First-principles data

## C3 Ca2 O9 Sr1 (P31c, no. 159)
r2SCAN results
V/N: 13.0 Å³ per atom

## Ga2 Mg2 Se5 (P-3m1, no. 164)
r²SCAN+rVV10 results
V/N: 23.2 Å³ per atom

## Cu3 S8 Ti3 (R-3m, no. 166)
r2SCAN results
V/N: 17.7 Å³ per atom

## chernovite-(Y) (YAsO<sub>4</sub>)
r2SCAN results
V/N: 13.1 Å³ per atom
lab value: volume 12.40 Å³/atom (diffraction)

## Ca5 N6 Si2 (C2/c, no. 15)
r²SCANh results
V/N: 14.1 Å³ per atom
lab value: Ca5 N6 Si2 (C2/m): volume 14.34 Å³/atom (293 K, diffraction)

## AgIn5S8 (Pmma), no spin
r2SCAN results
V/N: 23.1 Å³ per atom

## C3 Nb1 Zr2 (Immm, no. 71)
r2SCAN results
V/N: 12.4 Å³ per atom

## Co2 O4 Sr1 (P2<sub>1</sub>/m, no. 11)
r²SCAN+U results
V/N: 11.1 Å³ per atom

## Ga2 Mo1 Ni9 (P4/mmm, no. 123)
r2SCAN results
V/N: 11.2 Å³ per atom

## Cs2CoPd2Se4 (Fmmm)
HSE06 results
V/N: 29.9 Å³ per atom

## P2 Pd3 Sr1 (C2/m, no. 12)
r2SCAN results
V/N: 17.4 Å³ per atom

## FeSe2 (Pbca)
r2SCAN results
V/N: 16.2 Å³ per atom
lab value: FeSe2 (Pnnm): volume 16.51 Å³/atom (148 K, diffraction)

## Cr4 Mn1 S8 Zn1 (F-43m, no. 216)
r2SCAN results
V/N: 18.1 Å³ per atom

## In4SeS5 (Imma)
r²SCANh results
V/N: 24.2 Å³ per atom

## Ti3AsN (Cmcm)
r2SCAN results
V/N: 13.2 Å³ per atom

## C1 Hf3 In1 (Pm-3m, no. 221)
r2SCAN results
V/N: 18.2 Å³ per atom